We ran HISS on Au4AgGa (Cmmm, #65) and found that its calculated energy band gap is 0.00 eV.
We ran DFT (PBEsol) on CsFeF6 (R-3, #148) (remark: doubtful) and found that its electron band mass is 5.07 m_e.
When B7N5P2 (I-4m2) is calculated with PET-MAD-S 1.6 (machine-learned potential), the formation energy is -0.69 eV atom⁻¹.
We ran evGW0@r2SCAN on Ag2HgSiS4 (Pmn21) (-4.5% biaxial strain in the (001) plane) and found that its strong-absorption onset (α = 10 μm⁻¹) is 2.939 eV, its optical reflectance for 589 nm light is 22.33 %, its n(589 nm) is 2.791, its extinction coefficient at 589 nm is 0.044, its n(193 nm) is 2.502 and its extinction coefficient at 193 nm is 1.485.
When K2ZnCoH6 (P-3m1, #164) is calculated with hybrid DFT (HSE06), the calculated energy band gap is 0.00 eV.
When BaLaTi2S5 (P4/mmm, #123) is calculated with SevenNet-l3i5 (machine-learned potential), the average volume per atom is 22.7 Å3/atom.
We ran BEEF-vdW on TlHCl2 (P2_1/m, #11) (remark: doubtful: it relaxed to a cell whose proportions differ from the given one's by over 8%) and found that its average volume per atom is 30.8 Å3/atom.
When ScAgLi2 (Fm-3m, #225) is calculated with DFT (r2SCAN), the average volume per atom is 17.3 Å3/atom.
We ran AM05 on CrPd2Ag (P4/mmm, #123) (pressurized to 16 GPa) and found that its calculated energy band gap is 0.00 eV.
When Sc2Pt6B (Fm-3m) is calculated with WC (remark: doubtful: it includes the strain energy of another functional's geometry), the formation energy is -0.96 eV atom⁻¹.
When CdSnAs2 (Ama2, #40) (+1.5% biaxial strain parallel to (001)) is calculated with PET-MAD-S 1.6 (machine-learned potential), the E(ε) − E(0) is 2.323 meV atom⁻¹ and the mean in-plane normal stress in the tension-positive convention is 0.881 GPa.
When FeCo5Zn2 (I4/mmm) is calculated with DFT (LDA), the average volume per atom is 10.7 Å3/atom.
When AsOF (Cc, #9) (pressurized to 8 GPa) is calculated with HSE06+D3, the calculated energy band gap is 5.25 eV.
We ran DFT (PBEsol) on BiNiO3 (R3m, #160) (remark: doubtful) and found that its average volume per atom is 11.2 Å3/atom.
We ran DFT (r2SCAN) on BaTaIrO6 (P312, #149) and found that its formation energy is -2.27 eV atom⁻¹.
We ran DFT (PBEsol) on Ni3Al (Cmmm) and found that its formation energy is -0.37 eV atom⁻¹. When Ni3Al (Pm-3m) is measured, the formation enthalpy is -162 kJ/mol (solution calorimetry).